First-principles data

Within r2SCAN+U, SrV(PO4)2 (No. 2) is found to have a m_h* at 4° from [110] of 3.7 m_e, a m_h* at 21° from [1−10] of 10 m_e and a valence-band hole effective mass at an angle of 18° to the reciprocal axis c* of 23 m_e. Within r2SCAN, rubidium hexafluoroscandate (Rb3ScF6) (No. 225) is found to have a splitting of the top two valence bands of 0.00 eV. Nd2Co(SO4)2(TeO3)2 (No. 2) was studied in r2SCAN+U, where its site-projected moment m(Co), neglecting 4f moments equals 2.62 Bohr magnetons. TaAgAl2 (No. 123) was studied in r2SCAN, where its average QTAIM charge of Ta equals -0.25 e, its average QTAIM charge of Ag equals -0.77 e and its average QTAIM charge of Al equals 0.51 e. Within r2SCAN+U, nickel carbonate (NiCO3) (No. 62) is found to have a largest local spin moment inside an integration sphere of 1.72 Bohr magnetons, a mean spin splitting ⟨ΔE_s⟩ of the filled bands (topmost 1 eV) of 0.028 eV, an average spin splitting within 1 eV above the conduction band minimum of 0.006 eV and a stabilization energy of the best altermagnetic state over the best competing magnetic state of 1.6 meV per magnetic atom. When NiCO3 (R-3c) is measured, the ordered moment is 1.9 μB (for Ni, at 4.5 K, by neutron diffraction, on a powder). Within r2SCAN+rVV10, SbOSe (No. 5) is found to have a slope of E_g versus pressure of -212 meV/GPa, a theoretical derivative of the band gap with respect to ln V of 4.17 eV, a theoretical hydrostatic deformation potential of the lowest direct gap (dE/d ln V) of 1.27 eV and a bulk modulus of 19.7 GPa. Within r2SCAN+rVV10, CuP10 (No. 2) is found to have a hole density-of-states effective mass of 3.4 m_e, a hole effective density of states (Nv) at 300 K of 1.6e+20 cm⁻³ and a splitting of the top two valence bands of 0.14 eV. Within r2SCAN+rVV10, C22H19NOSe (P1) is found to have an E_hull of 190 meV per atom, an E_coh of 5.12 eV/atom and a mass per unit volume of 1.49 g/cm^3. Within r2SCAN+rVV10, Cs2NbI4F2 (I4/mmm) is found to have a shortest Nb–F distance of 1.89 Å, a shortest Nb–I distance of 2.86 Å and a shortest Cs–I distance of 3.88 Å. Lu3AuO6 (P-1) was studied in r2SCAN, where its effective mass of electrons equals 2.00 m_e. Within HSE06, BiInS2 (No. 3) is found to have a theoretical band gap with SOC of 0.00 eV. CuSbS2 (C2/c) was studied in r2SCAN, where its formation energy from the elements equals -0.3 eV/atom. When CuSbS2 (Pnma) is measured, the formation enthalpy is -126.9 kJ/mol (powder, 298 K, EMF with a Cu+ solid electrolyte). Within r2SCAN, Zr6AgSb2 (No. 189) is found to have a bare plasma frequency ω_pl of 2.93 eV, a √⟨v_F²⟩ of 3.11 ×10⁵ m/s, a bulk resistivity × electron mean free path of 18.7 ×10⁻¹⁶ Ω m², a minimum plasma energy ħω_p of 1.72 eV, a maximum plasma frequency of 4.46 eV and a ρλ product along the best axis of 8.36 ×10⁻¹⁶ Ω m². Within r2SCAN, Sr6RhPt (No. 163) is found to have a Rh 4d electron count per atom (filled states) of 9.2, an E_F-referenced center of mass of the occupied Rh 4d partial DOS of -1.64 eV, a Pt 5d electron count per atom (filled states) of 9.6 and an E_F-referenced center of mass of the occupied Pt 5d partial DOS of -2.92 eV. Within r2SCAN, BaAg2Sn2 (P4/nmm) is found to have a Fermi-level DOS including spin-orbit effects of 0.46 per eV per atom. Co3Mn3Nb2O16 (No. 1) was studied in r2SCAN+U, where its shear modulus G equals 72.0 GPa, its Young modulus equals 184 GPa, its transverse contraction ratio equals 0.28, its mass per unit volume equals 5.10 g/cm^3, its bulk modulus equals 137 GPa and its universal anisotropy index A^U equals 0.17. Within r2SCAN+rVV10, C4H4CdN4O6 (No. 14) is found to have a shear modulus G of 5.8 GPa, a Young modulus of 16.1 GPa, a transverse contraction ratio of 0.39, a mass per unit volume of 2.56 g/cm^3, a bulk modulus of 23.1 GPa and a universal anisotropy index A^U of 5.1. Within r2SCAN, LiAu2Br5 (No. 1) is found to have a r2SCAN-calculated gap in the absence of spin-orbit effects of 0.77 eV. KLiWF6 (No. 15) was studied in r2SCAN+U, where its theoretical energy band gap equals 2.4 eV. CrVWO6 (No. 163) was studied in r2SCAN+U, where its m* of holes parallel to the (001) plane equals 4.8 m_e and its m_h* (∥ c) equals 1.8 m_e. Within r2SCAN+rVV10, La2SnAs4 (P-4m2) is found to have a N_5d(E_F) of La in states/(eV·La atom) of 0.21, a N_4f(E_F) of La in states/(eV·La atom) of 0.055, a N_5s(E_F) of Sn in states/(eV·Sn atom) of 0.17, a N_5p(E_F) of Sn in states/(eV·Sn atom) of 0.091, a N_4s(E_F) of As in states/(eV·As atom) of 0.022 and a N_4p(E_F) of As in states/(eV·As atom) of 0.20. Within r2SCAN shifted to the HSE06 gap, La4O4Se3 (Amm2) is found to have a real part of the refractive index for E ∥ a at 589 nm of 4.58, a refractive index along the b axis at 589 nm of 2.39 and a refractive index for 589 nm light polarised parallel to the c-axis of 2.33. Tl4UO2(PO4)2 (P42/nmc) was studied in r2SCAN, where its shortest P–O distance equals 1.53 Å, its shortest U–O distance equals 1.83 Å and its shortest Tl–O distance equals 2.82 Å. Sr2Au3Zn4In (No. 115) was studied in r2SCAN (remark: metallic, and in good metals electrons carry most of the heat), where its B/G equals 3.34, its longitudinal elastic wave velocity (v_l) equals 3.31 km s⁻¹, its transverse wave speed c_T equals 1.53 km s⁻¹, its average acoustic velocity equals 1.72 km s⁻¹, its Debye temperature equals 184 K and its κ_min equals 0.46 W/mK. Li2CrV(P2O7)2 (No. 1) was studied in r2SCAN+U, where its Curie temperature equals 4.2 K, its magnetic ordering temperature in the mean-field approximation equals 7.0 K, its Curie-Weiss temperature θ_CW equals 6.6 K, its energy span of the magnon dispersion equals 3.4 meV, its magnon stiffness equals 3.7 meV Å² and its exchange stiffness equals 0.03 pJ/m. Within r2SCAN+rVV10, Ta2IrS6 (No. 12) is found to have a bare plasma frequency ω_pl of 2.29 eV, a √⟨v_F²⟩ of 5.27 ×10⁵ m/s, a bulk resistivity × electron mean free path of 49.5 ×10⁻¹⁶ Ω m², a minimum plasma energy ħω_p of 0.30 eV, a maximum plasma frequency of 3.92 eV and a ρλ product along the best axis of 16.9 ×10⁻¹⁶ Ω m². Within r2SCAN, YIr3P (No. 107) is found to have a reflectivity at 450 nm of 54 %, a reflectivity at 550 nm of 53 %, a reflectivity at 633 nm of 57 % and a reflectivity at 650 nm of 58 %. Within r2SCAN, La4Pt3Ag (No. 25) is found to have an EFG V_zz (Ag) of 8.20 ×10²¹ V/m² and a quadrupole asymmetry parameter for silver of 0.29. Ca2Ag3Al4Sn (P-4m2) was studied in r2SCAN, where its Ag 4d electron count per atom (filled states) equals 9.8, its E_F-referenced center of mass of the occupied Ag 4d partial DOS equals -5.61 eV, its Al 3p electron count per atom (filled states) equals 2.6, its E_F-referenced center of mass of the occupied Al 3p partial DOS equals -2.72 eV, its Sn 5s electron count per atom (filled states) equals 1.3 and its E_F-referenced center of mass of the occupied Sn 5s partial DOS equals -8.04 eV. YNiAs2 (P4/nmm) was studied in r2SCAN, where its average QTAIM charge of Y equals 1.74 e, its average QTAIM charge of Ni equals -0.08 e and its average QTAIM charge of As equals -0.83 e. Within r2SCAN+rVV10, AgW2O2F9 (No. 13) is found to have a mean Ag Bader volume of 18.9 Å³, a mean W Bader volume of 8.7 Å³, a mean O Bader volume of 15.4 Å³ and a mean F Bader volume of 13.1 Å³. Within r2SCAN+rVV10, Ca2HgSb (No. 38) is found to have a λ at the reflectance dip of 430 nm and a R_min at the reflectivity dip of 39 %.